Task: estimate the MS2 result for the titanium iron cobalt antimonide Ti<sub>2</sub>FeCoSb<sub>2</sub> (R3m).
Answer: DOS within ~0.2 eV of E<sub>F</sub> 0.422 states/eV per atom, spin polarization P close to the Fermi level -96.43 % and highest spin moment of any atom 1.438 μ_B

Q: What does PBEsol+D3(BJ) give for the lead beryllium sulfide PbBeS<sub>2</sub> (R-3m) (at a pressure of 1.5 GPa)?
A: The DOS within ~0.2 eV of E<sub>F</sub> is 0.080 states/eV per atom.

Q: What does PBEsol give for CuGaC<sub>4</sub>N<sub>4</sub> (P-43m)?
A: The effective mass of electrons is 2.31 mₑ.

Q: What does PBEsol give for TiCo4Cu (F-43m)?
A: The cell volume per atom is 11.4 A^3/atom.

Task: estimate the PBEsol result for Sc2Se2Te (Immm) (-1% biaxial strain in the (001) plane) (remark: doubtful: the gap is so narrow that the bands may be inverted).
Answer: directional harmonic mean hole mass ⟨1/m<sub>h</sub>*⟩⁻¹ 0.203 mₑ

Task: estimate the HSE06 result for the lithium uranium oxide Li<sub>6</sub>UO<sub>6</sub> (R-3m) (+2% [1-100] uniaxial strain).
Answer: computed direct band gap 4.035 eV

Task: estimate the PBEsol result for the cesium calcium bismuth oxide CsCa<sub>2</sub>BiO<sub>5</sub> (Immm).
Answer: effective mass of electrons 0.55 mₑ

Task: estimate the PBEsol result for WC-type WN (+4.5% [0001] uniaxial strain).
Answer: cell volume per atom 10.3 A^3/atom
Experiment gives unstrained WN (P-6m2) a volume of 10.23 Å³/atom (diffraction).